Computed values

When orthorhombic Ba₂MnTe₃ (Pnma) is calculated with DD-RSH-CAM (remark: not the ground state), the computed widest gap near the Fermi level is 2.101 eV, the computed gap between filled and empty levels is 2.101 eV and the largest spin moment on one atom is 4.707 μB.

We ran CAM-B3LYP on Frᵢ⁰ in orthorhombic Fr₄AuCl₃ (Cmmm) (32-atom cell) and found that its computed widest gap near the Fermi level is 3.707 eV and its largest spin moment on one atom is 0.024 μB.

We ran DFT-PBEsol on Al2GaB3N6 (P31m) and found that its volume is 8.3 Å³ per atom.

When a slab model of the (100) surface of CsCdAs (about 9 Å thick (on the ordered crystal's own axes), with P for the outermost As) is calculated with HISS, the computed smallest direct gap is 1.302 eV.

When Oᵢ⁰ in tetragonal ordered YIn₁.₅Al₁.₅N₄ (P4̄) (32-atom cell) is calculated with DD-r2SCANH, the computed widest gap near the Fermi level is 1.823 eV and the computed gap between filled and empty levels is 1.823 eV.

We ran r2SCAN+SOC on a neutral Pd vacancy (next to 12 Au) in Pd3Au7 (C2/m) (30-atom cell, Au-rich) (remark: doubtful: it includes the strain energy of another functional's geometry) and found that its defect formation energy is 0.55 eV.

When the (101̄0) trigonal LiRhSe₂ surface (P3̄m1) (6.5 Å film) is calculated with DFT-r2SCAN, the mean distance to the nearest neighbour is 2.504 Å, the distance between the film's outermost nuclei is 5.161 Å and the shortest distance between two atoms is 2.450 Å.

When tetragonal SrIr₂In₂ (P4/nmm) is calculated with DFT-r2SCAN, the lattice constant a is 4.565 Å and the lattice constant c is 10.83 Å.

When Ge_Ag⁰ in orthorhombic CaAg₂GeF₈ (Cmmm) (24-atom cell) is calculated with WC (remark: doubtful), the net spin moment of the cell is 0.333 μB and the largest spin moment on one atom is 0.095 μB.

We ran r2SCAN+D3(BJ) on a two-dimensional (2D) nanosheet of triclinic CuS₂C₂O₆F₆ (P1̄) (2 layers) and found that its electron affinity is 5.92 eV.

We ran DFT-r2SCAN on a neutral Ta-on-Co antisite in TaRuCoZn (F-43m) (32-atom cell, from the pure elements) and found that its defect formation energy is 2.04 eV.

We ran r2SCAN+SOC on Cuᵢ⁰ in orthorhombic ordered Ge₂.₅Si₄.₅C (Pmm2) (32-atom cell) and found that its density of states within about 0.4 eV of the Fermi level is 0.112 states/eV per atom.

When the (001) cubic BaIr₂ surface (P4₃32) (8.4 Å film) is calculated with DFT-PBEsol, the work function is 3.47 eV.

We ran MACE-MPA-0 (machine-learned potential) on Sn_Bi in tetragonal Y₂BiO₂ (I4/mmm) (1 in 5) and found that its substitution energy is 0.41 eV.

We ran DFT-r2SCAN on Al substituting for Pb (site 2 of 3) in Pb3TiO5 (P21) (1 in 12) (remark: doubtful: the result may have an error that comes from the set-up or the analysis) and found that its largest spin moment on one atom is 0.096 μB.

We ran WC on the (010) orthorhombic Pt₃Ni₄ surface (Immm) (3.6 Å film) (remark: doubtful: it includes the strain energy of another functional's geometry) and found that its surface energy is 2.71 J/m².

We ran r2SCAN+D3(BJ) on Si_P in monoclinic Cd₃PI₃ (Pm) (1 in 4) and found that its computed widest gap near the Fermi level is 0.845 eV and its computed gap between filled and empty levels is 0.234 eV.

When undoped Li2ZnSnS4 (Pc) is measured, the band gap is 2.87 eV (powder, diffuse reflectance). When Na_Li (site 1 of 2) in monoclinic Li₂ZnSnS₄ (Pc) (1 in 8) is calculated with DFT-r2SCAN, the computed widest gap near the Fermi level is 2.722 eV and the computed gap between filled and empty levels is 2.722 eV.

We ran DFT-PBEsol on the (010) orthorhombic TiTaNi₂Si₂ surface (Amm2) (7.9 Å film) and found that its work function is 4.56 eV.

We ran HSE06+D3 on a two-dimensional (2D) nanosheet of rhombohedral ordered Hf₀.₇₅Ti₀.₂₅Se₂ (R3̄m) (2 layers) and found that its computed band gap is 0.80 eV.

When C_N in rhombohedral manganese gallium nitride (R3̄m) (1 in 7) is calculated with DFT-HSE06, the net spin moment of the cell is 66.73 μB and the largest spin moment on one atom is 3.018 μB.

When P substituting for O (next to 4 La) in La6MoO12 (R-3) (1 in 24) is calculated with r2SCAN+D3(BJ)-ATM, the net spin moment of the cell is 1 μB and the largest spin moment on one atom is 0.577 μB.

We ran r2SCAN+D3(BJ) on Se_Te⁰ (site 2 of 2) in trigonal ordered PtSSe₀.₆Te₀.₄ (P3m1) (45-atom cell) (remark: doubtful: the result may have an error that comes from the set-up or the analysis) and found that its mean outward shift of the defect site's first shell of neighbours is -0.057 Å.

When Pd_Ba⁰ in tetragonal BaPd₄Bi₂ (P4₂/mnm) (28-atom cell, from the pure elements) is calculated with r2SCAN+SOC (remark: doubtful: it includes the strain energy of another functional's geometry), the defect formation energy is 2.39 eV.